Calculated properties

Calculations on orthorhombic Li$_2$TlGaSe$_4$ (Ama2) with HSE06 yield a calculated E$_{gap}$ of 0.9 eV. With HSE06, we obtain for monoclinic Si$_5$S$_6$ (C2/m) (under uniaxial strain of -1.6% in the [100] direction) a calculated E$_{gap}$ of 0.0 eV. Calculations on monoclinic W$_6$Si$_3$C$_2$N (P2) (-0.5% equibiaxial strain in (001)) with HSE06 yield a calculated E$_{gap}$ of 0.0 eV. With r2SCAN, we obtain for Cu2HgGeSeTe3 (Cm) (+1.2% biaxial strain in the (001) plane) a calculated E$_{gap}$ of 0.0 eV. Calculations on Ba2MgSeO6 (Fm-3m) (+2.4% biaxial strain in the (001) plane) with DD-r2SCANH yield a calculated E$_{gap}$ of 3.2 eV. With HSE06, we obtain for orthorhombic LaSc$_2$Si$_4$ (Immm) (-1.5% equibiaxial strain in (001)) a calculated E$_{gap}$ of 0.0 eV. Calculations on tetragonal CoPtNi$_2$Ag$_4$ (I4mm) with HSE06 yield a calculated E$_{gap}$ of 0.0 eV. Calculations on monoclinic Ga$_3$Al$_2$N$_2$Sb$_3$ (Cm) (in the unit cell of Ga$_3$Al$_2$N$_2$As$_3$) with r2SCAN yield a calculated E$_{gap}$ of 0.0 eV. With HSE12, we obtain for monoclinic Hf$_2$S$_3$ (C2/m) a calculated E$_{gap}$ of 0.0 eV. Calculations on monoclinic Au$_2$CdPbS$_3$Te (Cm) with PBEsol yield a calculated E$_{gap}$ of 0.0 eV. Calculations on triclinic C$_5$H$_4$N$_2$O$_3$Se$_2$ (P$\bar{1}$) (6 GPa) with HSE06+D3 yield a calculated E$_{gap}$ of 2.6 eV. Calculations on orthorhombic NbMoWReSe$_8$ (Pmm2) (-0.75% equibiaxial strain in (010)) with HSE06+D3(BJ) yield a calculated E$_{gap}$ of 0.0 eV. With HSE06, we obtain for tetragonal Li$_2$TlAsS$_4$ (I$\bar{4}$2m) (+0.5% equibiaxial strain in (100)) a calculated E$_{gap}$ of 2.4 eV. With HSEsol+SOC, we obtain for Zr3Pt2NiGe3 (P3m1) a calculated E$_{gap}$ of 1.0 eV. Calculations on tetragonal potassium ferrate(V) (I4/mmm) with PBEsol yield a calculated E$_{gap}$ of 0.4 eV. Calculations on tetragonal PuIn$_3$ (P4/mmm) (+1.6% equibiaxial strain in (001)) with HSE06 (remark: not the ground state) yield a calculated E$_{gap}$ of 0.0 eV. Calculations on tetragonal ZrScTi$_2$Ni$_8$Al$_4$ (I4/mmm) with PBEsol yield a calculated E$_{gap}$ of 0.0 eV. Calculations on orthorhombic TiBrI$_2$ (Ama2) (under uniaxial strain of +1% in the [010] direction) with HSE06+D3(BJ) (remark: doubtful) yield a calculated E$_{gap}$ of 0.8 eV. With HSE06, we obtain for rhombohedral dibismuth tritelluride (R$\bar{3}$m) a calculated E$_{gap}$ of 0.0 eV. In experiments on Bi2Te3 (R-3m), the band gap is 0.17 eV (rhombohedral tetradymite). Calculations on triclinic C$_4$H$_6$Cl$_{10}$Ge$_4$ (P$\bar{1}$) with r2SCAN+D3(BJ) yield a calculated E$_{gap}$ of 4.4 eV. With HSE06, we obtain for Ag2InAsS4 (C2) (remark: doubtful: the cells may differ in a second way, such as a distortion that only some of them made, so their differences needn't come from the stated change) a calculated E$_{gap}$ of 1.8 eV. Calculations on tetragonal Au$_6$GeSO$_8$ (I4$_1$/amd) (in the unit cell of Ag$_6$GeSO$_8$) with r2SCAN yield a calculated E$_{gap}$ of 0.0 eV. With r2SCAN+D3(BJ), we obtain for eriochalcite (H$_4$CuO$_2$Cl$_2$) (7.5 GPa) a calculated E$_{gap}$ of 0.9 eV. With HSE06, we obtain for tetragonal EuIr$_2$Sb$_2$ (I4/mmm) a calculated E$_{gap}$ of 0.0 eV.